Within r2SCAN meta-GGA, Hf3Ti3In2 (C222) is found to have a mass density of 9.463 g/cm³, a mean NN distance of 2.949 Å, a lattice parameter along the a axis of 5.922 Å, a b lattice parameter of 9.097 Å, a length of lattice vector c of 5.920 Å and an average distance between Ti and its 12 nearest neighbours of 3.046 Å.
Within r2SCAN+D3(BJ), Pt<sub>4</sub>La<sub>4</sub>IBr<sub>3</sub> (Cm) is found to have a mass density of 7.786 g/cm³, a mean NN distance of 2.932 Å, a lattice parameter along the a axis of 23.49 Å, a b lattice parameter of 4.341 Å, a length of lattice vector c of 7.509 Å and a β angle of the conventional unit cell of 108.5 degrees.
BaNiSn3 (I4mm) was studied in r2SCAN meta-GGA, where its mass density equals 7.154 g/cm³, its mean NN distance equals 2.769 Å, its lattice parameter along the a axis equals 4.839 Å, its length of lattice vector c equals 10.95 Å and its mean distance between the nickel site and the 5 closest atoms equals 2.601 Å. Experimentally, it has a = 4.82 Å (single crystal, single-crystal X-ray diffraction).
Within r2SCAN meta-GGA, fergusonite yttrium orthoniobate (C2/c) is found to have a mass density of 5.527 g/cm³, a mean NN distance of 1.953 Å, a lattice parameter along the a axis of 7.081 Å, a b lattice parameter of 10.98 Å, a length of lattice vector c of 5.092 Å and a β angle of the conventional unit cell of 131.8 degrees. Measurements on it find a density of 5.52 g/cm³ and a = 7.645, b = 10.999, c = 5.317 Å (structure refinement by Weitzel & Schröcke, on the paper's own axes).
AlTi<sub>2</sub>HfB (P4/mmm) was studied in r2SCAN meta-GGA, where its mass density equals 6.270 g/cm³, its mean NN distance equals 2.342 Å, its lattice parameter along the a axis equals 4.289 Å, its length of lattice vector c equals 4.492 Å and its mean distance between the aluminum site and the 12 closest atoms equals 3.081 Å.
Within r2SCAN meta-GGA, HfSc<sub>2</sub>SrO<sub>6</sub> (R3) is found to have a mass density of 5.828 g/cm³, a mean NN distance of 2.095 Å, a lattice parameter along the a axis of 5.534 Å, a length of lattice vector c of 14.57 Å and a mean distance between the scandium site and the 6 closest atoms of 2.129 Å.
Within r2SCAN meta-GGA, SnCuZnSiAs<sub>4</sub> (I-4) is found to have a mass density of 5.285 g/cm³, a mean NN distance of 2.409 Å, a lattice parameter along the a axis of 5.573 Å, a length of lattice vector c of 11.64 Å, an average distance between Zn and its 4 nearest neighbours of 2.456 Å and an average distance between Cu and its 4 nearest neighbours of 2.364 Å.
CuAuK<sub>2</sub>Te<sub>2</sub> (C2/m) was studied in r2SCAN meta-GGA, where its mass density equals 4.580 g/cm³, its mean NN distance equals 2.858 Å, its lattice parameter along the a axis equals 15.83 Å, its b lattice parameter equals 5.155 Å, its length of lattice vector c equals 5.276 Å and its β angle of the conventional unit cell equals 90.07 degrees.
elemental tin (Sn) (I4/mmm) was studied in r2SCAN meta-GGA, where its mass density equals 5.263 g/cm³, its mean NN distance equals 2.834 Å, its lattice parameter along the a axis equals 8.027 Å, its length of lattice vector c equals 4.650 Å and its mean distance between the tin site and the 4 closest atoms equals 2.851 Å. Measurements on Sn (phase not stated) find a density of 7.3 g/cm³ (293 K, higher of two allotrope values).
Within DFT (PBEsol), AlKTe<sub>2</sub> (C2) is found to have a mass density of 3.229 g/cm³, a mean NN distance of 2.830 Å, a lattice parameter along the a axis of 13.32 Å, a b lattice parameter of 7.763 Å, a length of lattice vector c of 6.635 Å and a β angle of the conventional unit cell of 105.5 degrees.
ZnMgO<sub>2</sub> (P-4m2) (at 15 GPa) was studied in r2SCAN meta-GGA, where its mass density equals 4.943 g/cm³, its mean NN distance equals 1.926 Å, its shortest O nearest-neighbour distance equals 1.922 Å, its longest O bond length in the first coordination shell equals 1.939 Å and its ΔV/V equals -13.47 %.
Be2SnPbSb4 (I-4) was studied in r2SCAN meta-GGA, where its mass density equals 6.000 g/cm³, its mean NN distance equals 2.565 Å, its lattice parameter along the a axis equals 6.114 Å, its length of lattice vector c equals 12.30 Å, its average distance between Sn and its 4 nearest neighbours equals 2.836 Å and its average distance between Pb and its 4 nearest neighbours equals 2.907 Å.